Zr28Ti8In8Pb5SnC20Bi6Te (Cm)
functional: DFT (r2SCAN)
atomic volume: 19.2 Å^3/atom

Sc2HfPt3SnSb2 (Cmc21)
functional: r²SCAN+rVV10
atomic volume: 20.2 Å^3/atom

Dy14In2O23(O2) (P1)
functional: DFT (r2SCAN)
atomic volume: 14.5 Å^3/atom

BaHgO2 (P6322)
functional: r²SCAN+rVV10
atomic volume: 20.8 Å^3/atom
experimental value: volume 20.59 Å³/atom (diffraction)

Cu2O3 (R-3c)
functional: hybrid DFT (HSE06)
atomic volume: 9.3 Å^3/atom

AgCu2VTe4 (P-42m)
functional: DFT (r2SCAN)
atomic volume: 27.9 Å^3/atom

LiBa24Sb6I29 (Cm)
functional: HSEsol
atomic volume: 47.5 Å^3/atom

PdCd7P16 (P1)
functional: r²SCANh
atomic volume: 22.6 Å^3/atom

Hf3TaNi4InSn3 (P-42m)
functional: DFT (r2SCAN)
atomic volume: 18.4 Å^3/atom

Nb4Mo2C5 (C2/m)
functional: DFT (r2SCAN)
atomic volume: 11.9 Å^3/atom

FePt2Cd (P4/mmm)
functional: DFT (r2SCAN)
atomic volume: 15.5 Å^3/atom

In4GaAs5 (I-4)
functional: r²SCAN+rVV10
atomic volume: 27.0 Å^3/atom

Nb38WO40 (P4)
functional: DFT (r2SCAN)
atomic volume: 12.4 Å^3/atom

Mg7W3Mo3(OH)2N12 (P3m1)
functional: r²SCAN+rVV10
atomic volume: 9.2 Å^3/atom

Zr5AgIn2 (I4/mcm)
functional: DFT (r2SCAN)
atomic volume: 22.2 Å^3/atom

TaNb3N4 (P-6)
functional: DFT (r2SCAN)
atomic volume: 11.4 Å^3/atom

Nb11VSi11B (Amm2)
functional: DFT (r2SCAN)
atomic volume: 14.9 Å^3/atom

Sb4TeSe5 (Pmn21)
functional: r²SCAN+rVV10
atomic volume: 28.8 Å^3/atom

Co2As2TeSe (P21)
functional: r²SCAN+rVV10
atomic volume: 16.7 Å^3/atom

MgAl2O4 (P21/m)
functional: DFT (r2SCAN)
atomic volume: 9.4 Å^3/atom
experimental value: MgAl2O4 (Fd-3m): volume 9.45 Å³/atom (diffraction)

LiNd3CuHf(SO4)4(TeO3)4 (P1)
functional: r²SCAN+U
atomic volume: 13.7 Å^3/atom

Heusler Pd2HfSn (Fm-3m)
functional: DFT (r2SCAN)
atomic volume: 17.6 Å^3/atom

Sr4CaO5 (P3m1)
functional: DFT (r2SCAN)
atomic volume: 17.5 Å^3/atom

NaLi2Sr8Cu2Si4Cl5 (P2/m)
functional: r²SCAN+rVV10
atomic volume: 26.2 Å^3/atom